La3MnSb5 [P6_3/mcm, no. 193]; WC; calculated energy band gap: 0.00 eV
SnCd3Se4 [I4/mmm], -3% biaxial strain in the (001) plane, other dimensions held; r²SCAN; calculated energy band gap: 0.00 eV
MgZn2O3 [P-3m1, no. 164]; HSEsol; calculated energy band gap: 3.25 eV; vs measured: MgZn2O3 (alloy, P63mc): band gap 3.99 eV (film, optical transmission)
Mo2SnS2Se4 [P3m1, no. 156]; HSE06; calculated energy band gap: 0.22 eV
Ni2SiO4 [Fd-3m, no. 227]; HSE06; calculated energy band gap: 4.62 eV
HfNbCoSi2 [C2/m, no. 12], under biaxial strain of -3% in the (010) plane; HSE06; calculated energy band gap: 0.00 eV
InGaAl2BP5 [Cm]; HSE06; calculated energy band gap: 1.38 eV
Al4Ni3Ag [P-4m2, no. 115], +1.6% strain along the [001] axis, no transverse cell relaxation; PBEsol; calculated energy band gap: 0.00 eV
ZrICl [C2/m, no. 12]; HSE06+D3; calculated energy band gap: 1.09 eV
ordered Cd0.125Zn0.875S [P3m1, no. 156]; r²SCAN-L; calculated energy band gap: 1.91 eV
YLu2Au3 [P4/mmm, no. 123]; optB88-vdW; calculated energy band gap: 0.00 eV
Ca2PdPt5Al4 [Cmmm]; r²SCAN; calculated energy band gap: 0.00 eV
In4NSb3 [R3m], at 3 GPa; HSE06; calculated energy band gap: 0.00 eV
γ-TeO2, +2% strain along the [001] axis, no transverse cell relaxation; DSH+SOC (remark: doubtful: a control may not isolate what it is meant to, or may not be quite as described); calculated energy band gap: 5.12 eV; vs measured: unstrained TeO2 (α, P41212): optical gap 3.75 eV
delta-UO3; HSE06; calculated energy band gap: 3.27 eV; vs measured: band gap 2.17 eV (experimental value quoted from Idriss)
geikielite (MgTiO3), -1.5% [0001] uniaxial strain; B3PW91; calculated energy band gap: 5.59 eV; vs measured: unstrained MgTiO3 (geikielite, R-3): band gap 3.7 eV
Ta4Ir5P5 [I-4, no. 82], P = 4 GPa; HSE06; calculated energy band gap: 1.66 eV
Pb2Sc2O5 [P4/mmm, no. 123], using the Ba2Sc2O5 cell parameters; PBEsol; calculated energy band gap: 0.88 eV
NbCo2Ag [Pm-3m, no. 221]; PBEsol; calculated energy band gap: 0.00 eV
2H-MoTe2 [P6_3/mmc, no. 194], [1-100], [0001] shear strain component = +6.75%; LDA; calculated energy band gap: 0.73 eV; vs measured: unstrained MoTe2 (2H, P63/mmc): band gap 1.0 eV (bulk, indirect)
Cu2ZnGeS4 [Ama2], -3% biaxial strain in the (001) plane; M06 (remark: doubtful: the result may owe much to the strain of another method's geometry); calculated energy band gap: 2.16 eV; vs measured: unstrained Cu2ZnGeS4 (wurtz-stannite, Pmn21): band gap 2.25 eV (direct)
ScAgSe2 [P2_12_12_1, no. 19]; evGW@r²SCAN; calculated energy band gap: 2.24 eV
Lu3TiSn2N2 [P3m1]; PBEsol+DMFT; calculated energy band gap: 0.00 eV
C14H4S12 [P-1, no. 2], +3% [010] uniaxial strain; HSE06+D3 (remark: doubtful: the cells may differ in a second way, such as a distortion that only some of them made, so their differences needn't come from the stated change); calculated energy band gap: 2.09 eV